{"compound": "Co2GaSn", "space_group": "P4/mmm", "method": "DFT (PBEsol)", "remark": "doubtful: the average over energy may be far from the value at the Fermi level itself, and can even change the other way", "N(E) within ~0.2 eV of E_F [states/eV per atom]": 0.467, "spin polarization near E_F [%]": 13.23}
{"compound": "Nb3Ti2N5", "space_group": "C2/m, No. 12", "method": "DFT (PBEsol)", "calculated energy gap [eV]": 0.00}
{"compound": "In2Cs2Br3F3", "space_group": "R3m, No. 160", "system": "(0001)-plane biaxial strain: +1.2%", "method": "DFT-LDA", "ε_zz (z normal to the (0001) plane) [%]": -0.918}
{"compound": "wurtzite aluminum antimonide", "method": "MS2", "calculated energy gap [eV]": 1.44, "experimental value": "AlSb (sphalerite, F-43m): band gap = 1.6 eV (298 K)"}
{"compound": "Hf2Zr2S3Se5", "space_group": "P3m1", "system": "+2% biaxial strain in the (0001) plane", "method": "PW91", "harmonic mean of the directional hole effective masses [m0]": 0.271}
{"compound": "ZnPtZr4", "space_group": "C2/m, No. 12", "system": "+3% [100] uniaxial strain", "method": "DFT (PBEsol)", "mean atomic volume [Å³ per atom]": 19.7}
{"compound": "cubic cesium lead triiodide", "system": "pressurized to 2 GPa", "method": "PBE+D3(BJ)", "mean atomic volume [Å³ per atom]": 46.5, "experimental value": "CsPbI3 (Pnma) at ambient pressure: volume = 47.46 Å³/atom (295 K, diffraction)"}
{"compound": "FePt3", "space_group": "Cmmm, No. 65", "system": "(001)-plane biaxial strain: +1.5%", "method": "DFT (PBEsol)", "length of lattice vector a [Å]": 5.514, "unit-cell edge length b [Å]": 7.822, "lattice constant c [Å]": 2.711, "crystallographic density D_x [g/cc]": 18.21, "average distance from each atom to its closest neighbor [Å]": 2.711, "minimum first-shell distance around Fe [Å]": 2.711, "experimental value": "unstrained FePt3 (isoferroplatinum, Pm-3m): density = 18.42 g/cm³ (calculated from X-ray cell)"}
{"compound": "InAlN2", "space_group": "P3m1", "system": "+2% biaxial strain in the (10-10) plane", "method": "DFT-LDA", "strain energy [meV atom⁻¹]": 9.833, "average of the two in-plane principal stresses (tension taken as positive) [GPa]": 6.070}
{"compound": "rock-salt gallium(III) arsenide", "method": "r2SCAN meta-GGA", "N(E) within ~0.2 eV of E_F [states/eV per atom]": 0.529, "⟨v_F⟩ [10⁵ m/s]": 9.379, "energy difference ΔE with respect to the zincblende phase [meV atom⁻¹]": 418.6}
{"compound": "RhNi4", "space_group": "R-3m", "method": "PET-OMat-S (machine-learned potential)", "lowest Γ-point phonon frequency excluding acoustic modes (imaginary reported as negative) [1/cm]": 82.20}
{"compound": "zinc-blende GaP", "space_group": "F-43m", "system": "-2% biaxial strain in the (110) plane", "method": "PET-OMAD-S (machine-learned potential)", "remark": "without LO-TO splitting", "highest optical phonon frequency at Γ [1/cm]": 364, "experimental value": "unstrained GaP (F-43m): highest zone-centre phonon = 364.8 cm⁻¹ (far-infrared ellipsometry)"}
{"compound": "rock-salt chromium mononitride", "method": "DFT (PBEsol)", "remark": "not the ground state", "N(E) within ~0.2 eV of E_F [states/eV per atom]": 1.118, "⟨v_F⟩ [10⁵ m/s]": 2.606, "spin polarization near E_F [%]": 51.69, "Voigt–Reuss–Hill shear modulus [GPa]": 101.5, "isotropic Young's modulus in the Voigt–Reuss–Hill (VRH) scheme [GPa]": 264.6, "c11 [GPa]": 458.8, "experimental value": "Young's modulus = 400 GPa (B1-NaCl); CrN (Fm-3m): C11 = 540 GPa (film, X-ray diffraction strain analysis of a polycrystalline coating)"}
{"compound": "manganese(II) sulfide (MnS)", "space_group": "P63/mmc, No. 194", "system": "-2.4% [0001] uniaxial strain", "method": "DFT (PBE)", "net magnetization [Bohr magnetons per atom]": 0.00}
{"compound": "W2MoCrC4", "space_group": "Pmm2", "method": "DFT (PBEsol)", "longest Cr–neighbour distance in the first coordination sphere [Å]": 2.120}
{"compound": "Hf2TiN3", "space_group": "P2/m", "method": "DFT-LDA", "remark": "doubtful: it includes the strain energy of another functional's geometry", "E_f [eV atom⁻¹]": -2.14}